Calculated properties

Compound, Symmetry, System, observed, Theory, Remark, Result
K4OBr2, I4/mmm, -, -, vdW-DF-cx, -, theoretical direct band gap 1.132 eV
β-NaFeO2-type zinc germanium nitride, -, +2% [001] uniaxial strain, -, PBEsol+D3(BJ), -, hole effective mass (harmonic mean over directions) 0.470 m₀
Pb4SSe2Te, "P4mm, no. 99", -, -, HSE06 hybrid DFT, -, theoretical band gap Eg 0.59 eV
WMo2S3Se3, Cm, -, -, r2SCAN+D3(BJ), -, cell length a 12.89 Å; unit-cell parameter b 3.235 Å; unit cell dimension c 9.848 Å; crystal density 6.786 g/cm^3; mean NN distance 2.439 Å; cell angle beta (conventional cell) 122.3 deg
TiTcNiAl intermetallic, "F-43m, no. 216", -, -, WC, -, density of electronic states g(E) within roughly 0.2 eV on either side of the Fermi level 0.171 states/eV per atom; mean Fermi velocity ⟨vF⟩ 2.754 10⁵ m/s
magnesium aluminum tantalum oxide (Mg2AlTaO6), "R3, no. 146", -, -, DFT (PBEsol), -, Debye temperature derived from elastic moduli 661.6 K
BiCl6CsGe, "P312, no. 149", -, -, DFT (PBEsol), -, theoretical direct band gap 3.037 eV
nickel nitride (Ni8N), "Fm-3m, no. 225", "uniaxial [001] strain of +1.5%, laterally clamped", -, DFT (PBEsol), -, magnetic moment per atom 0.26 μ_B/atom
Pb2CdS2Se, Imm2, -, -, HSE06 hybrid DFT, -, theoretical band gap Eg 1.03 eV
CrRhPd6 intermetallic, "P4/mmm, no. 123", -2% biaxial strain parallel to (110), -, DFT (PBEsol), doubtful, mean atomic volume 14.0 Å³/atom
gold rhodium oxide (AuRhO2), "P6_3/mmc, no. 194", -, -, r2SCAN meta-GGA, doubtful, unit cell dimension c 12.25 Å
TiTaNb intermetallic, "P3m1, no. 156", -, -, r2SCAN meta-GGA, -, mean atomic volume 17.7 Å³/atom
HfMnRhNi intermetallic, "P-42m, no. 111", -, -, DFT (PBEsol), -, density of electronic states g(E) within roughly 0.4 eV on either side of the Fermi level 0.636 states/eV per atom; spin polarization ratio near the Fermi energy -43.36 %; largest local magnetic moment (spin contribution) 3.555 μB
CrFe4Rh intermetallic, "F-43m, no. 216", +1.5% biaxial strain parallel to (001), -, DFT (PBEsol), doubtful, magnetic moment per atom 0.93 μ_B/atom
CaZrN2, I41/amd, -, -, r2SCAN+SOC, doubtful: it includes the strain energy of another functional's geometry, formation enthalpy -1.68 eV per atom
ordered Ge0.25Si0.75O2, "P2/m, no. 10", -, -, PET-OMat-S (machine-learned potential), -, mean atomic volume 8.5 Å³/atom
potassium hexafluoroiodate, "R-3m, no. 166", -, -, HSE06 hybrid DFT, doubtful, electron band mass 2.56 m₀
calcium silver zinc silicide (CaAgZnSi2), "I-4m2, no. 119", -, -, MACE-MPA-0 (machine-learned potential), -, lowest zone-centre optic mode frequency (negative when imaginary) 69.42 cm⁻¹
Al5As4InP2, "P3m1, no. 156", external pressure of 6 GPa, -, HSE06 hybrid DFT, -, theoretical direct band gap 2.685 eV; median of the energy distribution of optical transitions 5.664 eV
Br5ClCsInPb, "P1, no. 1", external pressure of 3 GPa, -, PBEsol+D3, -, theoretical band gap Eg 2.26 eV
manganese iron silicide (Mn2FeSi), "F-43m, no. 216", -, -, DFT (PBEsol), doubtful, formation enthalpy -0.41 eV per atom
tantalum selenide (Ta2Se3), "P2_1/m, no. 11", "(001) in-plane biaxial strain of +3%, no out-of-plane cell relaxation", -, HISS, -, density of electronic states g(E) within roughly 0.2 eV on either side of the Fermi level 0.271 states/eV per atom; strain energy 20.18 meV/atom; avg. in-plane stress (+ = tension) 4.728 GPa
Ge2SSe, P4/mmm, -, "Ge2SSe (alloy, Pnma): band gap = 1.38 eV (polarised absorption and photoreflectance)", AM05, -, theoretical band gap Eg 0.00 eV
C6H8O4, "P1, no. 1", +1.2% biaxial strain parallel to (010), -, HSE06+D3, -, theoretical band gap Eg 4.84 eV